Computed values

At the r2SCAN level, Au₂BaSe₂ in I4₁/amd shows a mass per unit volume of 7.66 g/cm^3, an energy relative to the most stable decomposition products of -10 meV atom⁻¹ and a cohesive energy of 3.81 eV per atom. At the r2SCAN level, NiAs-type PtSb shows an average volume per atom of 21 Å³ per atom. In the lab, it shows a volume of 20.10 Å³/atom (diffraction). At the r2SCAN level, PbFCl-type strontium chloride fluoride shows a wave-like tunneling fraction of the lattice thermal conductivity at room temperature from the Boltzmann transport equation with r2SCAN of 5 %, a lattice thermal conductivity anisotropy ratio κ_max/κ_min at room temperature (BTE, r2SCAN) of 1.88, a 300 K lattice thermal conductivity (LTC) in the lowest-κ direction from r2SCAN Boltzmann transport calculations of 2.05 W/m·K, an average relative linewidth ⟨Γ/ω⟩ at room temperature from the r2SCAN phonon Boltzmann equation of 2.3 %, a largest principal value of the r2SCAN BTE lattice thermal conductivity tensor at room temperature of 3.86 W/m·K and a phonon mean free path at which the normalized cumulative κ_L reaches 0.5 (BTE with r2SCAN, T = 300 K) of 8.7 nm. According to r²SCAN, averaged at 300 K, BaLaFeO4 in I4mm has a ⟨m_h*⟩ of 0.78 m_0. At the optB86b-vdW level, tellurium(I) iodide (TeI) in R3̄m shows an E_form of -0.1 eV per atom. In the lab, TeI (α, P-1) shows a formation enthalpy of -7.91 kJ/mol (298.15 K, e.m.f.). According to HSE06, CsYC₂O₆ in R3̄m has a static dielectric constant of 7. At the r²SCAN+D4 level, boron nitride (BN) in P6₃/mmc shows an average volume per atom of 10 Å³ per atom. Measurements on it find a volume of 9.04 Å³/atom (diffraction). According to r²SCAN+U, MnZnO₂ in Pmc2₁ has a mass per unit volume of 5.03 g/cm^3 and an energy relative to the most stable decomposition products of 10 meV atom⁻¹. At the r2SCAN level, Na6CdO4 in P42/nmc shows a mass per unit volume of 3.30 g/cm^3, an energy relative to the most stable decomposition products of -6 meV atom⁻¹ and a cohesive energy of 3.09 eV per atom. At the PBEsol level, alpha-ditantalum carbide in P3̄m1 shows a logarithmically averaged phonon energy ħω_log of 19.3 meV and a λ_ep⟨(ħω)²⟩ of 219 meV². According to PBEsol, averaged at 300 K, Ga2SnO4 in Ama2 has a ⟨m_h*⟩ of 2.75 m_0. According to r²SCAN+rVV10, Ru2GaAl3 in P4mm has a total magnetic moment per atom of 0.0 μ_B/atom.